Compound & Symmetry & Case & Functional & Remark & Result & expt. \\
\hline
cubic BeAl$_{2}$Se$_{4}$ & Fd$\bar{3}$m & - & DFT-PBEsol & - & shear modulus 47 GPa; Young's modulus 117 GPa & - \\
orthorhombic Lu$_{3}$TaO$_{7}$ & C222$_{1}$ & - & DFT (r2SCAN) & - & lattice thermal conductivity in its best direction at 300 K by the Boltzmann equation in r2SCAN 2.65 W/(m K); ratio of the lattice thermal conductivity to the linear expansion at 300 K in r2SCAN 0.51 MW/m & - \\
monoclinic Hf$_{5}$TiN$_{5}$ & C2/m & - & DFT (r2SCAN) & - & shear modulus 139 GPa; Young's modulus 351 GPa & - \\
orthorhombic Ag$_{2}$CdSnSe$_{4}$ & Pmn2$_{1}$ & - & DFT (r2SCAN) & - & lattice thermal conductivity in its best direction at 300 K by the Boltzmann equation in r2SCAN 0.68 W/(m K) & - \\
columbite MnNb$_{2}$O$_{6}$ & - & - & r²SCAN+U & - & density 5.26 g/cm³; energy above competing phases -59 meV/atom & density 5.28 g/cm³ (manganocolumbite) \\
GaSe & P-6m2 & - & a thermal average over PBEsol's bands (fitted to HSE06's, with spin-orbit coupling) & - & holes' conductivity mass on HSE06's bands 0.360 mₑ & - \\
(1 1 3) tetragonal MgAs$_{4}$ surface & P4$_{1}$2$_{1}$2 & - & DFT (r2SCAN) & may be polar & surface energy 0.74 J/m² & - \\
(2 1 1) tetragonal Os$_{2}$TiAl surface & P4/mmm & - & DFT (r2SCAN) & - & surface energy 3.10 J/m² & - \\
rhombohedral Bi$_{2}$SeS$_{2}$ & R$\bar{3}$m & - & DFT (r2SCAN) & - & bulk modulus 23 GPa & - \\
tetragonal SnS$_{2}$ & I$\bar{4}$2d & - & HSE06+D3 & - & theoretical band gap 2.79 eV & SnS2 (P-3m1): band gap 2.17 eV \\
cubic In$_{3}$BrCl$_{3}$ & Pm$\bar{3}$m & - & r²SCAN+rVV10 & - & volume 30.9 Å³ per atom & - \\
Fe6TbGe4 & R-3m, rhombohedral & double counting: fixed, bands: r2scan, kelvin: 600 & r²SCAN+DMFT at 600 K with a fixed double counting & - & resistivity's change with a tenth of the assumed scattering rate 4 %; paramagnet's electronic thermal conductivity at 600 K by DMFT 8.5 W/(m K) & - \\
rhombohedral Li$_{3}$CuS$_{8}$ & R$\bar{3}$ & - & DFT (r2SCAN) & - & lowest plasma frequency of any direction 3.20 eV; highest plasma frequency of any direction 3.21 eV; plasma frequency along a 3.21 eV; plasma frequency along b 3.21 eV; plasma frequency along c 3.20 eV; root-mean-square Fermi velocity 3.57 10⁵ m/s & - \\
orthorhombic CuPdTe & Pnma & - & DFT (r2SCAN) & - & spin polarisation of the current, negative for the minority spin 0.00 %; lowest plasma frequency of any direction 3.51 eV; highest plasma frequency of any direction 4.43 eV; resistivity times mean free path 15.7 10⁻¹⁶ Ω m²; resistivity times mean free path, along the best axis 12.5 10⁻¹⁶ Ω m²; resistivity times mean free path, along the worst axis 18.8 10⁻¹⁶ Ω m² & - \\
monoclinic HfMo$_{2}$O$_{8}$ & C2/m & - & vdW-DF3-opt2 & - & magnetic moment 0.00 μB per atom & - \\
rhombohedral CuRu$_{3}$O$_{12}$ & R3c & - & r²SCAN+U & the magnetic order is undecided & largest atomic moment 0.15 μB; magnetisation 0.04 T & - \\
Dy4ScS7 & C2/m & - & r²SCAN+rVV10 & 4f levels left out & theoretical band gap 0.00 eV & - \\
(0 0 1) orthorhombic SnSb$_{2}$ surface & Cmmm & - & r²SCAN+rVV10 & - & work function 4.26 eV & - \\
cubic BaTiO$_{3}$ & Pm$\bar{3}$m & - & DFT (r2SCAN) & - & magnetic moment 0.00 μB per atom & - \\
MgBeF4 & Cmcm & - & a learned potential, on a structure that the potential relaxed and DFT didn't & - & volume by a learned potential, on a structure that it relaxed and DFT didn't 10.42 Å³ per atom; formation energy by a learned potential, on a structure that it relaxed and DFT didn't -3.691 eV per atom; energy above rivals by a learned potential, on a structure that it relaxed and DFT didn't 37 meV per atom & - \\
GaV4N3 & P-6m2 & - & DFT (LDA) & - & density 6.92 g/cm³; energy above competing phases 30 meV/atom; states at Fermi level 0.23 per eV per atom & - \\
InGeSiP & Pmc21 & - & r²SCAN+rVV10 & - & volume 23.1 Å³ per atom & - \\
rhombohedral KSiB$_{3}$ & R$\bar{3}$m & wavelength: 378, thickness: 2000, diameter: 50, bias: 3, gap: HSE06, bands: semilocal & HSE06, without spin-orbit coupling & - & theoretical band gap in the photodiode 3.21 eV & - \\
cubic RaF$_{2}$ & Fm$\bar{3}$m & - & PBE0 & - & magnetic moment 0.00 μB per atom & - \\
tetragonal CrO$_{2}$ & I4/m & - & DFT (r2SCAN) & - & volume 11.6 Å³ per atom & CrO2 (P42/mnm): volume 9.50 Å³/atom (diffraction) \\
Ti2Nb2C3Cl2 & P-3m1 & - & vdW-DF3-opt2 & - & exfoliation energy 19.6 meV/Å² & - \\
triclinic Cr$_{4}$Ti$_{5}$GeO$_{18}$ & P$\bar{1}$ & - & r²SCAN+U & without LO-TO splitting & highest zone-center phonon 794 cm⁻¹ & - \\
rhombohedral Cr$_{4}$RuC$_{4}$ & R3m & - & DFT (r2SCAN) & - & formation energy 0.15 eV per atom & - \\
Cu4TiSe4 & R3m & temperature: 300, bands: hse06, carriers: electrons, doping: 19 & AMSET without the carriers' screening of phonons (r²SCAN's bands fitted to HSE06's, with spin-orbit coupling) & - & Seebeck coefficient with 10¹⁹ electrons per cm³ at 300 K by AMSET -170 μV/K; peak power factor with electrons at 300 K by AMSET 9.2 μW/(cm K²); peak power factor with electrons at 300 K by AMSET along the best axis 11.8 μW/(cm K²); ratio of the best axis's peak power factor with electrons at 300 K by AMSET to the worst axis's at that doping 1.5; peak figure of merit with electrons at 300 K for an assumed lattice 0.23 & - \\
Ca2YN2 & P-3m1 & spin-orbit: if heavy & DFT (r2SCAN) & - & phonon-limited resistivity at 300 K along the best direction 5.99 μΩ cm; ratio of the highest to the lowest resistivity by direction 86.64; phonon-limited resistivity at 77 K by Ziman's formula in r2SCAN, with any correction for spin-orbit coupling 0.64 μΩ cm; rise of the phonon-limited resistivity with temperature at 300 K in r2SCAN, with any correction for spin-orbit coupling 0.425 % per K; Drude lifetime of the electrons at 300 K in r2SCAN, with any correction for spin-orbit coupling 94.9 fs; plasma energy in r2SCAN, with any correction for spin-orbit coupling 2.40 eV & - \\
(1 0 2) chalcopyrite ZnGeSb$_{2}$ surface & I$\bar{4}$2d & - & r²SCAN+rVV10 & - & surface energy 0.73 J/m² & - \\
monoclinic ErCl$_{3}$ & C2/m & - & hybrid DFT (HSE06) & 4f levels left out & theoretical least direct gap 6.25 eV & - \\